DFT results

Compound & Symmetry & Case & Method & Calculated band gap E_g [eV] & measured \\
\hline
cadmium metastannate & P21/m, no. 11 & -2.25% uniaxial strain along [010], other dimensions held & hybrid DFT (HSE06) & 2.49 & unstrained CdSnO3 (Pnma): band gap 3.0 eV (powder) \\